DFT results

According to PET-OMAD-S+D3(BJ) (machine-learned potential), GaAl3BAs5 (space group R3m) has an energy of formation of -0.1 eV per atom.
According to WC, CdHgMg$_2$SSe$_3$ (space group Cm, #8) (remark: doubtful: it includes the strain energy of another functional's geometry) has an energy of formation of -0.9 eV per atom.
As measured, TlCuS (P4/nmm) has a formation enthalpy of -88.31 kJ/mol (298 K, EMF of cells with a Cu+ solid electrolyte). According to r²SCAN+rVV10, TlCuS (space group P4/nmm) has an energy of formation of -0.4 eV per atom.
At the r2SCAN level, barium strontium sulfide (BaSr$_2$S$_3$) (space group C2/c, #15) shows an energy of formation of -2.5 eV per atom.
According to MACE-MPA-0 (machine-learned potential), Bi$_3$SbAs$_4$Se$_4$ (space group Cm, #8) (remark: doubtful: it includes the strain energy of another functional's geometry) has an energy of formation of -0.1 eV per atom.
At the r²SCAN+SOC level, W2B3 (space group Imm2) (remark: doubtful: it includes the strain energy of another functional's geometry) shows an energy of formation of -0.3 eV per atom.
According to r²SCAN+rVV10+SOC, HfTi3In2Al2 (space group I4mm) has an energy of formation of -0.4 eV per atom.
In the lab, ZnSiAs2 (I-42d) shows a formation enthalpy of -92.9 kJ/mol, or -0.241 eV/atom. According to PBEsol, chalcopyrite zinc silicon diarsenide (space group I-42d, #122) has an energy of formation of -0.2 eV per atom.
According to PBEsol, Hf2Ni2Sn (space group P42/mnm) has an energy of formation of -0.6 eV per atom.
According to LDA, a 2D sheet of WMoS$_3$Te (space group Pm, #6) (1 layer) (remark: doubtful: it includes the strain energy of another functional's geometry) has an energy of formation of -0.8 eV per atom.
At the HSE06 level, intermetallic Co$_2$Ni$_8$Zn (space group C2/m, #12) (remark: doubtful: it includes the strain energy of another functional's geometry) shows an energy of formation of -0.1 eV per atom.
According to r2SCAN, LiZnPO$_4$ (lithium zinc orthophosphate) (space group I-4, #82) has an energy of formation of -2.4 eV per atom.
According to SevenNet-0 (machine-learned potential), Hf$_2$CN$_4$ (space group P-3m1, #164) has an energy of formation of -1.2 eV per atom.
According to PBEsol, niobium zinc silicide (Nb$_4$ZnSi) (space group P4/mcc, #124) has an energy of formation of -0.3 eV per atom.
According to r²SCAN-L, a sheet of Sn4SSe7 (space group Cm) (1 layer) (remark: doubtful: it includes the strain energy of another functional's geometry) has an energy of formation of -0.4 eV per atom.
At the PET-OMAD-S (machine-learned potential) level, Mo$_4$GaGeC$_2$ (space group P-6m2, #187) shows an energy of formation of -0.2 eV per atom.
According to LDA, Ba$_3$SrTaNbO$_9$ (space group P3m1, #156) (remark: doubtful: it includes the strain energy of another functional's geometry) has an energy of formation of -3.3 eV per atom.
At the BEEF-vdW level, InGa$_5$Sb$_3$As$_3$ (space group Pmm2, #25) (remark: doubtful: it includes the strain energy of another functional's geometry) shows an energy of formation of -0.2 eV per atom.
According to r²SCAN+D3(BJ), Sb$_6$S$_2$Se$_2$Te$_5$ (space group C2/m, #12) has an energy of formation of -0.2 eV per atom.
According to r2SCAN, a 2D sheet of hafnium zirconium vanadium sulfide (HfZrV$_2$S$_8$) (space group C2/m, #12) (1 layer) (remark: doubtful: it includes the strain energy of another functional's geometry) has an energy of formation of -1.3 eV per atom.
According to MS-B86bl, InAt$_3$ (space group C2/m, #12) (remark: doubtful: it includes the strain energy of another functional's geometry) has an energy of formation of -0.6 eV per atom.
At the LDA level, La2Y2LuP5 (space group C2/m) (remark: doubtful: it includes the strain energy of another functional's geometry) shows an energy of formation of -1.6 eV per atom.
At the rVV10 level, LiCN$_4$H$_2$O (space group P-1, #2) shows an energy of formation of -0.5 eV per atom.
At the PBEsol level, intermetallic La$_8$Co$_3$Pd (space group R-3m, #166) shows an energy of formation of -0.2 eV per atom.
At the PBEsol level, IrPb (space group Cmcm) shows an energy of formation of 0.3 eV per atom.
At the HSE06 level, strontium gold phosphide (SrAuP) (space group P2$_1$3, #198) shows an energy of formation of -0.9 eV per atom.
According to HSE06, tantalum vanadium silicide (TaV$_2$Si$_6$) (space group C222, #21) (remark: doubtful: it includes the strain energy of another functional's geometry) has an energy of formation of -0.5 eV per atom.
At the PBEsol level, Sn$_2$BiSbSe$_5$ (space group Cm, #8) shows an energy of formation of -0.3 eV per atom.
According to PBEsol, zirconium titanium carbide (Zr$_2$Ti$_3$C$_5$) (space group Immm, #71) has an energy of formation of -0.9 eV per atom.
At the PET-OMAD-S (machine-learned potential) level, calcium rhodium gallium germanide (CaRh$_2$GaGe) (space group P4/nmm, #129) shows an energy of formation of -0.8 eV per atom.
According to r2SCAN, Sc$_2$Te$_3$ (scandium sesquitelluride) (space group C2/m, #12) has an energy of formation of -1.5 eV per atom.
According to PBEsol, Ta8Cd2C4AsP (space group Imm2) (remark: doubtful: it relaxed to a cell whose proportions differ from the given one's by over 8%) has an energy of formation of -0.6 eV per atom.